Computed values

Calculations on LaSbFe2O6 (R32) with DFT (PBEsol) yield a volume per atom of 11 Å³ per atom.

With hybrid DFT (HSE06), we obtain for TiSiO4 (Cmmm) (-2% biaxial strain parallel to (001)) a theoretical energy gap of 2.6 eV.

With r2SCAN+rVV10, we obtain for Ca2SnGeF8 (P4mm) a volume per atom of 14 Å³ per atom.

With WC, we obtain for Zr2SiGe (Pmmm) a mean density of states in a window of roughly ±0.2 eV centred on EF of 0.432 states/eV per atom.

Calculations on InTe (P-6m2) with LDA (VWN) (remark: doubtful: the gap is so narrow that the bands may be crossed or inverted) yield a theoretical smallest valence-to-conduction band gap at the same k-point of 0.038 eV. Experimentally, InTe (tetragonal TlSe-type, I4/mcm) has a band gap of 0.4 eV (77 K, scanning tunnelling spectroscopy).

Calculations on Zn5Se4Te (I-4m2) (-2% biaxial strain parallel to (100)) with DFT (PBE) yield a volume per atom of 24 Å³ per atom.

With DFT (LDA), we obtain for a sheet of SnS2 an ionisation energy of 6.9 eV.

Calculations on an isolated sheet of GeSe with DFT (PBEsol) (remark: doubtful) yield an effective mass of electrons of 0.20 m0.

With DFT (PBEsol), we obtain for TiTa3Co8 (P3m1) a volume per atom of 12 Å³ per atom.

With PBEsol+U, we obtain for MgCdSe2 (R3m) (pressurized to 4.5 GPa) a theoretical smallest valence-to-conduction band gap at the same k-point of 1.449 eV.

With MACE-MPA-0 (machine-learned potential), we obtain for Pt4GeSi3 (Pm) a shear modulus (VRH average) of 60.95 GPa and an E_Hill of 164.5 GPa.

With PBEsol+SOC, we obtain for InS (Fm-3m) a mean density of states in a window of roughly ±0.2 eV centred on EF of 0.485 states/eV per atom.

With PET-OMat-S (machine-learned potential), we obtain for Zr2Pd5Zn5 (Cm) a lowest Γ-point phonon frequency excluding acoustic modes (imaginary reported as negative) of -58.29 1/cm.

With DFT (PBE), we obtain for Ca4PBiO (I4mm) (remark: without LO-TO splitting) a highest optical phonon frequency at Γ of 353 1/cm.

Calculations on Sc3TiAl2O9 (P4/mmm) with SCAN (remark: doubtful) yield a mean density of states in a window of roughly ±0.4 eV centred on EF of 0.215 states/eV per atom.

Calculations on BaMnGa4O8 (Imm2) with PBE+U yield a magnetization M of 0.4 Bohr magnetons per atom.